Computed values

We ran G0W0 from HSE06 on NaCl-type lithium hydride (geometry: r2SCAN) and found that its calculated band gap is 5.6 eV.

When RhSi (space group P21/c) is calculated with DFT (PBE), the a is 4.608 Å, the length of lattice vector c is 5.612 Å and the lattice parameter β is 115.25 degrees. Measurements on it find a = 4.588, b = 4.568, c = 5.535 Å (on the paper's own axes).

We ran HSE06 hybrid DFT on 1T-TiTe2 (space group P-3m1) and found that its ΔE<sub>f</sub> is -0.8 eV atom⁻¹. Experiment gives it a formation enthalpy of -50.9 kcal/mol, or -0.736 eV/atom.

We ran DFT (PBE) on tetragonal BaNd<sub>2</sub>ZnO<sub>5</sub> (space group I4/mcm) and found that its ΔE<sub>f</sub> is -2.7 eV atom⁻¹.

We ran DFT (PBE) on trigonal selenium and found that its calculated direct band gap is 1.22 eV. Experimentally, it has a smallest direct gap of 1.95 eV (at an unstated temperature).

When Mn3Ta2O8 (space group I41/a) is calculated with revPBE, the a is 11.567 Å and the length of lattice vector c is 9.886 Å. In experiments on it, a = 11.213, c = 9.772 Å (tetragonal anion-deficient fluorite-related, single crystal, 100 K, single-crystal XRD).

We ran r2SCAN meta-GGA on NaCl-type ytterbium monoselenide and found that its single-crystal elastic constant C33 is 147 GPa, its single-crystal elastic constant C44 is 32.4 GPa and its single-crystal elastic constant C66 is 32.4 GPa.

When monoclinic Na<sub>2</sub>Zn<sub>3</sub>(SeO<sub>3</sub>)<sub>4</sub> (space group C2/c) is calculated with HSE06 hybrid DFT, the a is 12.555 Å, the length of lattice vector b is 6.732 Å, the length of lattice vector c is 14.744 Å and the lattice parameter β is 89.91 degrees.

When monoclinic NiSO<sub>4</sub>·H<sub>2</sub>O (space group C2/c) is calculated with BEEF-vdW (remark: in its own antiferromagnetic order), the net magnetization is 0.0 μB/atom.

When CdCl2-type nickel(II) chloride is calculated with DFT (PBE), the ΔE<sub>f</sub> is -0.7 eV atom⁻¹. As measured, NiCl2 (R-3m) has a formation enthalpy of -305 kJ/mol (trigonal, 298 K).

We ran PET-OMAD, harmonic, on a structure that the potential relaxed and DFT didn't on rhombohedral tetracesium lead hexabromide (remark: without LO-TO splitting) and found that its maximum zone-center phonon frequency (no LO-TO splitting) is 120 1/cm. In the lab, Cs4PbBr6 (R-3c) shows a highest zone-centre phonon of 126 cm⁻¹ (film, Raman spectroscopy).

We ran PBE0 on rock-salt sodium fluoride (geometry: r2SCAN) and found that its calculated direct band gap is 9.40 eV. In the lab, it shows a band gap of 11.5 eV.

When tetragonal Hf<sub>3</sub>Si<sub>2</sub> (space group P4/mbm) is calculated with r2SCAN meta-GGA, the volume is 18 Å^3/atom.

We ran PBE0 on triclinic AgBiP<sub>2</sub>S<sub>6</sub> (space group P-1) (remark: it relaxed far from the starting structure) and found that its volume is 24 Å^3/atom. In experiments on it, the volume is 21.67 Å³/atom (293 K, diffraction).

We ran r2SCAN+D3 on pyrite-type nickel disulfide and found that its a is 5.653 Å. In the lab, it shows a = 5.687 Å.

We ran DFT (PBE) on epsilon-Cu<sub>3</sub>Sn (space group Cmcm) and found that its volume is 15 Å^3/atom. Experimentally, it has a volume of 14.27 Å³/atom (293 K, diffraction).

When tetragonal cerium dicarbide is calculated with rVV10, the volume is 15 Å^3/atom. As measured, it has a volume of 16.21 Å³/atom (diffraction).

We ran vdW-DF-cx on Pb4Ga4GeS12 (space group P-421c) and found that its a is 12.687 Å and its length of lattice vector c is 6.027 Å. Measurements on it find a = 12.673, c = 6.128 Å.

We ran revPBE+D3 on α-Bi2O3 (space group P21/c) and found that its volume is 16 Å^3/atom. Experimentally, Bi2O3 (P21/c) has a volume of 16.47 Å³/atom (diffraction).

We ran vdW-DF3-opt2 on CsCl-type TlBr (space group Pm-3m) and found that its zone-center TO phonon frequency is 43.5 1/cm. Measurements on it find a zone-centre TO phonon of 43 cm⁻¹ (infrared reflectivity oscillator fit).

We ran B3LYP on TmPO4 (space group I41/amd) (remark: 4f levels left out) and found that its calculated direct band gap is 8.27 eV.

We ran rev-vdW-DF2 on tetragonal thorium oxyselenide (ThOSe) (space group P4/nmm) and found that its volume is 19 Å^3/atom. When it is measured, the volume is 18.88 Å³/atom (100 K, diffraction).

We ran DFT (PBE) on ferberite (iron(II) tungstate) (space group P2/c) (remark: in its own antiferromagnetic order) and found that its net magnetization is 0.0 μB/atom.

We ran DFT-LDA on spinel LiTi2O4 (space group Fd-3m) and found that its a is 8.261 Å. In the lab, LiTi2O4 (Fd-3m) shows a = 8.405 Å (spinel, powder X-ray diffraction).

When tetragonal HgIn<sub>2</sub>Te<sub>4</sub> (space group I-42m) is calculated with HSEsol, the a is 6.170 Å and the length of lattice vector c is 12.587 Å. As measured, it has a = 6.186, c = 12.37 Å (defect stannite).

When hexagonal close-packed terbium metal is calculated with r2SCAN+rVV10, the G<sub>iso</sub> is 28.2 GPa, the effective isotropic Young modulus Y is 68.9 GPa, the aggregate Poisson's ratio is 0.221, the single-crystal elastic constant C11 is 82.2 GPa, the single-crystal elastic constant C12 is 27.4 GPa and the single-crystal elastic constant C13 is 16.5 GPa. As measured, it has a shear modulus of 22.8 GPa (low reliability), a Young's modulus of 58.6 GPa, a Poisson's ratio of 0.26 (polycrystal, 298 K), a C11 of 69.2 GPa (hexagonal, single crystal, 298 K), a C12 of 24.32 GPa (single crystal, 295 K, ultrasonic pulse superposition) and a C13 of 21.79 GPa (α, close-packed hexagonal, single crystal, 300 K).

When β-tungsten oxide (W<sub>10</sub>O<sub>29</sub>) is calculated with HSE06 hybrid DFT, the a is 12.023 Å, the length of lattice vector b is 3.763 Å, the length of lattice vector c is 23.656 Å and the lattice parameter β is 94.21 degrees. When W10O29 (P2/m) is measured, a = 12.08, b = 3.782, c = 23.62 Å (polycrystal, powder X-ray diffraction, on the paper's own axes).

We ran revTPSS on tetragonal barium copper sulfur fluoride (BaCuSF) (space group P4/nmm) and found that its ΔE<sub>f</sub> is -2.0 eV atom⁻¹.

We ran OFR2 on orthorhombic dicobalt silicide (Co<sub>2</sub>Si) (space group Pnma) and found that its volume is 10 Å^3/atom. In the lab, Co2Si (Pnma) shows a volume of 10.89 Å³/atom (diffraction).

We ran r2SCAN meta-GGA on rutile magnesium fluoride (remark: the highest polar mode's) and found that its zone-center TO phonon frequency is 462 1/cm.

When SrBi2Nb2O9 (space group Cmc21) is calculated with revTPSS (remark: without LO-TO splitting), the maximum zone-center phonon frequency (no LO-TO splitting) is 867 1/cm.

When BaTi5O11 (space group P21/c) is calculated with HSEsol, the a is 7.464 Å, the length of lattice vector b is 13.938 Å, the length of lattice vector c is 9.844 Å and the lattice parameter β is 130.25 degrees.